Calculated properties

Q: What does MS2 give for AgNaSe (P4/nmm)?
A: The calculated band gap is 0.36 eV.

Task: estimate the PBE+D3(BJ) result for HgZnCd₂S₂Se₂ (R3m) (1/1 superlattice) (remark: doubtful: the gap is so narrow that the bands may be crossed or inverted).
Answer: calculated band gap 0.12 eV

Q: What does HSE06@PBE give for a 2D slab of InS (bilayer, 0° twist, S atop In)?
A: The calculated band gap is 2.13 eV.

Q: What does r2SCAN meta-GGA give for GaIn₂As₂Sb (P3m1) (remark: doubtful: the gap is so narrow that the bands may be crossed or inverted)?
A: The calculated band gap is 0.06 eV.

Q: What does r2SCAN meta-GGA give for Hf₂S₂TeSe (P3m1) (1/1 superlattice)?
A: The calculated band gap is 0.00 eV.

Q: What does PBE+D3 give for a 2D slab of Bi₂SeTe₂ (180°-twisted bilayer, Te-on-Se stacking)?
A: The calculated band gap is 0.57 eV.

Task: estimate the GW (G0W0@PBEsol) result for ordered Hg₀.₅Mg₀.₅Se (P6₃mc).
Answer: calculated band gap 0.73 eV

Q: What does SCAN give for MoTaSe₂S₂ (P6̄m2) (2/2 superlattice)?
A: The calculated band gap is 0.00 eV.

Q: What does HSE06@PBE give for PtCs₂C₂ (P3̄m1)?
A: The calculated band gap is 2.04 eV.

Q: What does DFT (PBEsol) give for Al₂Ga₂As₃Sb (C2)?
A: The calculated band gap is 0.74 eV.

Task: estimate the GLLB-SC result for a 2D slab of CdI₂.
Answer: calculated band gap 3.79 eV

Q: What does RPBE+D3 give for a sheet of SnTe2 (two layers, parallel, Te over a deeper Te)?
A: The calculated band gap is 0.00 eV.

Q: What does PBEsol+D3(BJ) give for a sheet of GaSe (two layers, turned 180°, Se over Ga)?
A: The calculated band gap is 1.67 eV.

Task: estimate the mBJ result for ZnCd₃TeSSe₂ (Pm) (1/1 superlattice) (remark: doubtful: the cells may differ in a second way, such as a distortion that only some of them made, so their differences needn't come from the stated change).
Answer: calculated band gap 2.07 eV

Task: estimate the WC result for SnInAg₂ (P2/m) (1/1 superlattice).
Answer: calculated band gap 0.00 eV

Q: What does PBE+D3(BJ) give for a 2D slab of BiSbTe₃ (2L, θ = 180°, Te aligned over a deeper Te atom)?
A: The calculated band gap is 0.52 eV.

Q: What does r2SCAN meta-GGA give for PbSnBa₂As₂I₂ (Pmm2) (1/1 superlattice) (remark: doubtful: the gap is so narrow that the bands may be crossed or inverted)?
A: The calculated band gap is 0.14 eV.

Q: What does DFT (PBEsol) give for Al₂YN₃ (P3̄m1)?
A: The calculated band gap is 0.52 eV.

Task: estimate the r2SCAN meta-GGA result for a 2D slab of InTe (2L, θ = 180°, Te-over-hollow registry).
Answer: calculated band gap 1.28 eV

Experiment gives MoSSe (Janus 1H monolayer, P3m1) an optical gap of 1.75 eV (monolayer, 77 K, photoluminescence).
Task: estimate the GW (G0W0@PBE) result for MoSSe (P6̄m2) (remark: doubtful).
Answer: calculated band gap 1.24 eV

Q: What does HSE06 hybrid DFT give for Zn₂Mn₆CN (P4/mmm)?
A: The calculated band gap is 0.00 eV.

Q: What does r2SCAN meta-GGA give for Sn₄CuAu₃ (P2/m)?
A: The calculated band gap is 0.00 eV.

Measurements on WMoSe2S2 (alloy, P63/mmc) find an optical gap of 1.74 eV (nanostructure, UV-Vis absorbance).
Q: What does HSE06@PBE give for WMoSe2S2 (P3m1) (2 + 2 superlattice)?
A: The calculated band gap is 1.09 eV.

Task: estimate the SCAN result for ordered InSb₀.₇₅As₀.₂₅ (Cm).
Answer: calculated band gap 0.00 eV